Computed values

Calculations on NaC4N3 in P6322, hexagonal with DFT (r2SCAN) yield a net magnetization of 0.0 μB/atom.
Calculations on CuRbS in Pnma, orthorhombic with r2SCAN+rVV10 yield a net magnetization of 0.0 μB/atom.
Calculations on SnI2 in P-3m1, trigonal with r2SCAN, averaged at 300 K yield an average hole effective mass of 0.79 m_e.
Calculations on BiK in Pmma, orthorhombic with vdW-DF-cx yield a formation enthalpy of -0.4 eV atom⁻¹.
In experiments on NbB (Cmcm), the linear thermal expansion coefficient is 12.9 10⁻⁶/K (300 to 1300 K). With PBEsol, fully quasi-harmonic, we obtain for NbB in Fm-3m, cubic a mean linear thermal expansion coefficient at room temperature (full QHA, PBEsol) of 4.7 10⁻⁶/K.
With DFT (LDA), we obtain for BaCaZr2O6 in R3 a calculated band-gap energy of 3.9 eV.
With r2SCAN+rVV10, we obtain for Ga4Rb3AsBr12 in I23, cubic a mass density of 4.08 g/cc and a cohesive energy (E_coh) of 3.03 eV atom⁻¹.
With r2SCAN+rVV10, we obtain for TaNF in Pmmn, orthorhombic a volume per atom of 13 Å³ per atom.
With hybrid DFT (HSE06), we obtain for AgRbO2 in Cmcm, orthorhombic a calculated band-gap energy of 2.8 eV.
As measured, FeF2 (P42/mnm) has a volume of 12.17 Å³/atom (diffraction). Calculations on FeF2 in Pbca, orthorhombic with r2SCAN+U yield a volume per atom of 11 Å³ per atom.
With r2SCAN, from the optical spectrum, we obtain for Ti2Sc3N5 in I4/mmm, tetragonal a Drude plasma energy ħω_p of 4.86 eV.
Calculations on Cs8Au3 in Pm-3m with DFT (r2SCAN) yield a volume per atom of 62 Å³ per atom.
With PBEsol with the coupling to phonons, we obtain for Co2ThB2C in I4/mmm, tetragonal an electronic specific heat coefficient γ of 4.15 mJ/(mol K²).
Calculations on LiCoAl2O5 in P2/m with r2SCAN+U yield a calculated direct gap Eg^dir of 2.79 eV.
Calculations on CdTa2Mg6C in P-3m1, trigonal with DFT (r2SCAN) yield a formation enthalpy of -0.1 eV atom⁻¹.
Calculations on Co3Ge7 in Im-3m with DFT (r2SCAN) yield a formation enthalpy of 0.0 eV atom⁻¹.